{"compound": "monoclinic ordered Mg0.5Zn0.5O", "space_group": "C2/m", "system": "uniaxial strain ∥ [100]: -2.4%", "method": "DFT-LDA", "remark": "doubtful", "hole conductivity effective mass (directional harmonic mean) [m_e]": 0.932}
{"compound": "stannite Cu2HgSiTe4", "space_group": "I-42m", "system": "-1.2% biaxial strain in the (001) plane", "method": "PBEsol+D3", "remark": "doubtful: the gap is so narrow that the bands may be crossed or inverted", "theoretical lowest direct bandgap [eV]": 0.126}
{"compound": "CdSnSeTe", "space_group": "P3m1", "method": "PET-OMAD-S (machine-learned potential)", "bulk modulus [GPa]": 33}
{"compound": "tetragonal Sr2BiTaO6", "space_group": "P4/mmm", "method": "DFT (PBE)", "mean atomic volume [Å³/atom]": 16}
{"compound": "trigonal GaB5N5P", "space_group": "P3m1", "system": "-1.2% (0001) biaxial strain", "method": "DFT (PBE)", "out-of-plane strain normal to (0001) [%]": 0.293}
{"compound": "tetragonal ordered Mg0.5Zn0.5Cl2", "space_group": "P-4m2", "system": "[110] axis strained by +2%, remaining dimensions unchanged", "method": "r2SCAN+D3(BJ)", "average nearest-neighbor distance ⟨d_NN⟩ [Å]": 2.313, "shortest Zn–neighbor distance in the first coordination shell [Å]": 2.291, "distance from zinc to the furthest atom in its first coordination sphere [Å]": 2.291}
{"compound": "InGaScAlO6", "space_group": "R3", "system": "-0.5% uniaxial strain along [0001]", "method": "DFT-LDA", "theoretical lowest direct bandgap [eV]": 3.031}
{"compound": "tetragonal La2CoO4", "space_group": "I4/mmm", "method": "PET-OMat-S (machine-learned potential)", "mean atomic volume [Å³/atom]": 14, "expt.": "La2CoO4 (Cmce): volume 13.50 Å³/atom (diffraction)"}
{"compound": "monoclinic ordered W0.5Mo0.5O3", "space_group": "P21", "system": "[100] axis strained by +2.25%, remaining dimensions unchanged", "method": "DFT (PBEsol)", "remark": "doubtful: a control may not isolate what it is meant to, or may not be quite as described", "electron effective mass m* [m_e]": 0.45}
{"compound": "Li3Bi", "space_group": "P63/mmc", "system": "-1.6% uniaxial strain along [0001]", "method": "GLLB-SC", "hole conductivity effective mass (directional harmonic mean) [m_e]": 0.305}
{"compound": "orthorhombic WTiO4", "space_group": "Cmmm", "method": "DFT (PBE)", "mean atomic volume [Å³/atom]": 11}
{"compound": "monoclinic ordered AlAs0.5Sb0.5", "space_group": "Cm", "system": "Cm ordering, 61% unlike pairs", "method": "MACE-MPA-0 (machine-learned potential)", "mean atomic volume [Å³/atom]": 26}